According to perturbation theory (r²SCAN), Cs2Cd2S3 (C2/m) has an electronic contribution to the dielectric constant as entered in AMSET of 4.4.
At the a fit to the RPA's screening (on r²SCAN's bands) level, CaSi2O5 (Pbam) shows an inverse range of the dielectric screening of 1.52 Å⁻¹.
According to the bands' velocities (r²SCAN, with PBEsol's spin-orbit correction), Sc3SnO (P4/mbm) has a ħω_p (r2SCAN, incl. any SOC correction) of 2.34 eV.
At the linear response in r²SCAN level, rock-salt ScS (spin-orbit: if heavy) shows an electron-phonon mass enhancement parameter λ of 0.89. When it is measured, the electron–phonon coupling constant is 0.61 (rocksalt, ceramic, by McMillan's formula, specific heat with McMillan formula).
According to derived from AMSET without the carriers' screening of phonons (r²SCAN's bands fitted to HSE06's, with spin-orbit coupling), and from the phonons' Boltzmann equation (r²SCAN+rVV10), cubic AlAs has an n-type zT_max at 600 K with κ_lat extrapolated from 300 K of 0.0357.
According to r²SCAN+rVV10, Sn6SiO8 (P63mc) has an enthalpy of formation of -1.73 eV atom⁻¹.
According to r²SCAN, Na3GaS3 (P21/c) has a G of 11 GPa and a modulus of elasticity in tension of 30 GPa.
According to HSE06, orthorhombic Ca2Si has a calculated direct gap E_g^dir of 0.74 eV, a mass density of 2.16 g/cc and an energy relative to the most stable decomposition products of -37 meV atom⁻¹. Measurements on it find a band gap of 0.9 eV (298 K, from conductivity slope or optical absorption edge, not stated which) and a density of 2.12 g/cm³ (X-ray).